{"formula": "PbSnSb2", "sg": "#160", "xc": "PBE+D3(BJ)", "minimum optical phonon frequency ω_min at the Γ point (imaginary modes negative) [1/cm]": 21.71}
{"formula": "K2Sn2AsSb", "sg": "#156", "xc": "hybrid DFT (HSE06)", "remark": "doubtful: the step to a band edge, which was taken from another method's bands, may not hold here", "calculated bandgap [eV]": 0.36}
{"formula": "Te", "sg": "#221", "xc": "PBE+D3(BJ)", "density of states within about 0.4 eV of the Fermi energy [states/eV per atom]": 0.561, "relative energy vs. the P3121 polymorph [meV atom⁻¹]": 26.44}
{"formula": "NiMgTi2O6", "sg": "#146", "xc": "DFT (PBEsol)", "atomic volume [Å³/atom]": 10.0}
{"formula": "Ti2NiCu", "sg": "#11", "case": "[001] axis strained uniaxially by -0.75%", "xc": "DFT (LDA)", "density of states within about 0.2 eV of the Fermi energy [states/eV per atom]": 0.676, "E(ε) − E(0) [meV atom⁻¹]": 0.406, "axial stress under uniaxial loading (tensile positive) [GPa]": -1.388}
{"formula": "MgLi2", "sg": "#227", "case": "+1% (001) biaxial strain", "xc": "DFT (LDA)", "density of states within about 0.2 eV of the Fermi energy [states/eV per atom]": 0.525, "E(ε) − E(0) [meV atom⁻¹]": 0.666, "mean in-plane normal stress in the tension-positive convention [GPa]": 0.536}
{"formula": "B2 CoAl", "sg": "#221", "case": "lattice parameters set to CoFe values", "xc": "DFT (PBEsol)", "remark": "doubtful", "compression modulus [GPa]": 216, "lab value": "unstrained CoAl (Pm-3m): bulk modulus = 162 GPa"}
{"formula": "WO3", "sg": "P4/nmm", "xc": "HSE03", "calculated minimum direct energy gap [eV]": 1.418, "lab value": "WO3 (P21/c): smallest direct gap = 3.5 eV (direct optical gap, photoelectrochemical)"}
{"formula": "Zn3InScO6", "sg": "R3m", "case": "+3% uniaxial strain along [11-20]", "xc": "PET-OMAD-S (machine-learned potential)", "E(ε) − E(0) [meV atom⁻¹]": 4.372, "axial stress under uniaxial loading (tensile positive) [GPa]": 3.715}
{"formula": "NbTaN2", "sg": "#187", "xc": "MACE-MPA-0 (machine-learned potential)", "stiffness matrix element C44 [GPa]": 157.2, "Poisson's ratio (Hill)": 0.279, "longitudinal acoustic velocity (polycrystalline average) [km/s]": 7.065, "transverse wave speed cT in a polycrystalline solid [km/s]": 3.913, "θD from elastic constants [K]": 586.6}
{"formula": "LaNi2Zn", "sg": "P63/mmc", "xc": "DFT (PBEsol)", "atomic volume [Å³/atom]": 15.7}
{"formula": "HfTa2C2Si", "sg": "#164", "case": "at 2.5 GPa", "xc": "DFT (PBE)", "density of states within about 0.2 eV of the Fermi energy [states/eV per atom]": 0.585}
{"formula": "L11 NiCu", "sg": "R-3m", "case": "at 4.5 GPa", "xc": "DFT (PBEsol)", "remark": "doubtful", "density of states within about 0.2 eV of the Fermi energy [states/eV per atom]": 0.830}
{"formula": "CdSnO3", "sg": "#155", "case": "-3% (0001) biaxial strain", "xc": "DFT (PBEsol)", "remark": "doubtful", "orientationally averaged effective hole mass (harmonic average) [mₑ]": 1.384, "E(ε) − E(0) [meV atom⁻¹]": 21.57}
{"formula": "SiO2", "sg": "#33", "case": "[010] axis strained uniaxially by +2.4%", "xc": "Vashishta (force field)", "atomic volume [Å³/atom]": 14.3, "lab value": "unstrained SiO2 (P3221): volume = 12.55 Å³/atom (diffraction)"}
{"formula": "RhCuAl2", "sg": "P4mm", "case": "+1% biaxial strain in the (001) plane", "xc": "PET-MAD-S 1.6 (machine-learned potential)", "E(ε) − E(0) [meV atom⁻¹]": 1.800, "mean in-plane normal stress in the tension-positive convention [GPa]": 2.137}